{"compound": "ordered Cs0.25Rb0.5K0.25H", "space_group": "Cmmm", "method": "revPBE0", "calculated direct band gap [eV]": 4.540}
{"compound": "ordered ZnSn0.5Ge0.5P2", "space_group": "I-4", "system": "+3.6% shear deformation between [100] and [001]", "method": "r²SCAN+D3(BJ)", "calculated direct band gap [eV]": 1.452}
{"compound": "Ca4AsSbO", "space_group": "I4mm", "system": "+0.8% isotropic strain within the (100) plane", "method": "PBEsol", "calculated direct band gap [eV]": 1.185}
{"compound": "GaB2N2P", "space_group": "I-4m2", "system": "ε_biax = -1.5% in the (110) plane, all other strains zero", "method": "PBEsol+D3(BJ)", "calculated direct band gap [eV]": 0.837}
{"compound": "Cs2Na2CdP2", "space_group": "R-3m", "method": "HSE06", "calculated direct band gap [eV]": 1.502}
{"compound": "LiNaMoO4", "space_group": "I-4", "method": "HSE06", "calculated direct band gap [eV]": 6.239}
{"compound": "ordered K2S0.5Se0.5", "space_group": "P4/mmm", "method": "evGW@r²SCAN", "calculated direct band gap [eV]": 4.700}
{"compound": "Y2SSe2", "space_group": "R-3m", "system": "in the Bi2SSe2 lattice", "method": "HSE06+D3", "calculated direct band gap [eV]": 3.080}
{"compound": "α-Ge3N4", "system": "uniaxial strain ε = +2.4% along [11-20]", "method": "HSE06", "calculated direct band gap [eV]": 3.622}
{"compound": "ordered GaAs0.5Sb0.5", "space_group": "P3m1", "system": "uniaxial strain ε = +1.2% along [11-20]", "method": "HISS", "calculated direct band gap [eV]": 0.459, "strain energy E_s [meV per atom]": 1.491, "stress along the uniaxial loading direction (positive for tension) [GPa]": 1.453, "experiment": "unstrained GaAs0.5Sb0.5 (alloy, F-43m): band gap = 0.81 eV"}
{"compound": "ordered Cd0.8Zn0.2Te", "space_group": "I-4m2", "method": "HSE06", "calculated direct band gap [eV]": 1.577, "experiment": "Cd0.8Zn0.2Te (alloy, F-43m): band gap = 1.57 eV (300 K, optical transmission cut-on)"}
{"compound": "ordered Na0.5Li2.5H2At", "space_group": "C222", "method": "HSE06", "calculated direct band gap [eV]": 4.025}
{"compound": "K2TeBr4I2", "space_group": "I4/m", "system": "-3% isotropic strain within the (001) plane", "method": "TPSSh", "calculated direct band gap [eV]": 2.700}
{"compound": "monoclinic Cu2SiS3", "system": "-1.5% isotropic strain within the (001) plane", "method": "r2SCAN", "calculated direct band gap [eV]": 1.583, "experiment": "unstrained Cu2SiS3 (Cc): band gap = 2.56 eV (powder)"}
{"compound": "Al3PAsSb", "space_group": "P3m1", "system": "+1.6% biaxial strain in the (11-20) plane", "method": "HSE06", "calculated direct band gap [eV]": 1.160}
{"compound": "GeSi7", "space_group": "P-43m", "system": "-1.2% uniaxial strain along [111]", "method": "WC", "calculated direct band gap [eV]": 0.195}
{"compound": "ordered W0.5Mo0.5S2", "space_group": "P-6m2", "method": "HSE06+D3(BJ)", "calculated direct band gap [eV]": 1.922, "experiment": "W0.5Mo0.5S2 (alloy, P63/mmc): smallest direct gap = 1.85 eV (photoluminescence)"}
{"compound": "ScInAlN3", "space_group": "P3m1", "system": "uniaxial strain ε = -0.75% along [1-100]", "method": "LDA", "calculated direct band gap [eV]": 2.160}
{"compound": "ordered Ge0.75Si0.25O2", "space_group": "R-3", "method": "LAK", "calculated direct band gap [eV]": 2.849}
{"compound": "Sb2Se3", "space_group": "Fdd2", "method": "HSE06", "calculated direct band gap [eV]": 1.190, "experiment": "Sb2Se3 (Pnma): smallest direct gap = 1.22 eV"}
{"compound": "Mg2ZnBN3", "space_group": "P63/mmc", "method": "B3LYP", "calculated direct band gap [eV]": 2.561}
{"compound": "half-Heusler TiPtGe", "space_group": "F-43m", "system": "uniaxial strain ε = +1.5% along [110]", "method": "r2SCAN", "calculated direct band gap [eV]": 1.925}
{"compound": "ordered In0.75Ga0.125Al0.125As", "space_group": "R3m", "method": "HSE06", "calculated direct band gap [eV]": 0.510}
{"compound": "ZnTaVO6", "space_group": "P1", "system": "+3% isotropic strain within the (001) plane", "method": "HSE06", "calculated direct band gap [eV]": 4.078}